Compound & Symmetry & Case & Theory & Remark & Result & expt. \\
\hline
Cr1 Mg1 Rh2 & P4/mmm, tetragonal & - & PBEsol & - & isotropic aggregate VP 5.410 km s⁻¹; transverse elastic wave velocity in the polycrystal 2.755 km s⁻¹; ΘD (elastic) 382.4 K & - \\
AlB2-type tantalum diboride & P6/mmm, hexagonal & under uniaxial strain of +3.6% in the [11-20] direction & optB88-vdW & - & V/N 9.5 Å^3/atom & unstrained TaB2 (P6/mmm): volume 8.81 Å³/atom (diffraction) \\
Cu1 In1 Pd2 & P4/mmm, tetragonal & - & r2SCAN & - & V/N 15.2 Å^3/atom & - \\
Cd2 Mg4 Se3 Te3 & P3m1, trigonal & - & HSE06 & - & V/N 30.6 Å^3/atom & - \\
Al4 Mn1 Ni2 Ru1 & P4/mmm, tetragonal & - & PBEsol & without LO-TO splitting & highest optical phonon frequency at Γ 364 cm-1 & - \\
Ag1 Pt3 Zn2 & P4/mmm, tetragonal & - & r2SCAN & - & reflectance (589 nm) 55.64 %; n(589 nm) 2.489; k at 589 nm 3.205; k at 193 nm 1.619 & - \\
SbS & P63/mmc & - & PBEsol & - & DOS within ~0.2 eV of EF 0.412 states/eV per atom; average Fermi velocity 9.273 10⁵ m/s & - \\
Ag1 Ir1 S2 & P-3m1, trigonal & - & r2SCAN & - & harmonic mean of the directional hole effective masses 0.416 m₀; elastic modulus C11 186.3 GPa; elastic modulus C12 83.70 GPa; elastic modulus C13 83.28 GPa; elastic modulus C33 119.7 GPa & - \\